DFT (PBE) gives the (11-20) surface of InAlPAs (space group P3m1) (6.2 Å film) a valence band maximum below the vacuum level of 5.3 eV.
GFN1-xTB (tight binding) gives a P_Si center in Ge2SiC (space group P3m1) (on 1 of 9 sublattice sites) a near-Fermi-level density of states (DOS, window half-width ≈ 0.4 eV) of 0.154 states/eV per atom.
r2SCAN meta-GGA gives SnSi2O6 (space group C2) an average electron effective mass of 0.58 m_0.
DFT (PBE) gives lithium nickel dioxide (space group C2/m) a minimum interatomic distance of 1.908 Å.
Experiment gives CaCo2As2 (I4/mmm) c = 10.273 Å (ThCr2Si2-type collapsed tetragonal, x-ray diffraction). DFT (PBE) predicts that CaCo2As2 (space group I4/mmm) has an a-axis length of 4.017 Å, a cell length c of 10.26 Å, a crystallographic density D_x of 6.172 g cm⁻³, a ⟨d_NN⟩ of 2.496 Å and a minimum interatomic distance of 2.330 Å.
DFT-LDA gives the (100) surface of MoPtNi (space group Imm2) (thickness t = 6.7 Å) a near-Fermi-level density of states (DOS, window half-width ≈ 0.2 eV) of 1.113 states/eV per atom.
Experiment gives LiF (Fm-3m) a volume of 8.17 Å³/atom (diffraction). r2SCAN meta-GGA predicts that griceite (lithium fluoride) has an average volume per atom of 8 Å3/atom.
RPBE predicts that the (11-20) surface of WC-type niobium(III) nitride (thickness t = 11.8 Å) (remark: doubtful: it includes the strain energy of another functional's geometry) has a surface energy σ of 2.6 J/m^2.
revPBE+SOC predicts that the (11-20) surface of nickeline (nickel monoarsenide) (thickness t = 9.1 Å) has a work function of 4.7 eV.
MACE-MPA-0 (machine-learned potential) predicts that Zn substituting for Ga (6-fold site) in alpha-Ga4GeO8 (space group C2/m) (1 in 8) has a substitution energy E_sub of 2.6 eV.
BLYP gives the (110) surface of antifluorite dilithium sulfide (space group Fm-3m) (thickness t = 10.1 Å) (remark: doubtful: it includes the strain energy of another functional's geometry) a surface energy σ of 0.4 J/m^2.
MACE-MPA-0 (machine-learned potential) predicts that a Bi_Se center in Li4BaSe2I2 (space group P4/mmm) (on 1 of 8 sublattice sites) has a substitution energy E_sub of 3.1 eV.
DFT-LDA predicts that In3Te4 (space group R-3m) has a near-Fermi-level density of states (DOS, window half-width ≈ 0.4 eV) of 0.293 states/eV per atom.
PBE+D4 predicts that a slab model of the (11-20) surface of SrLa (t ≈ 12 Å, outermost Sr atoms replaced with Na) has a work function of 2.9 eV.
DFT (PBEsol) predicts that SiCO4 (space group C2221) has a lowest optical phonon frequency at Γ (imaginary shown as negative) of 107.2 cm⁻¹ and an average ε_∞ of 2.780.
DFT (PBE) predicts that a neutral Mg-on-Sn antisite in MgSnBi2 (space group R3m) (28-atom cell, from the pure elements) has an E_form of 0.3 eV.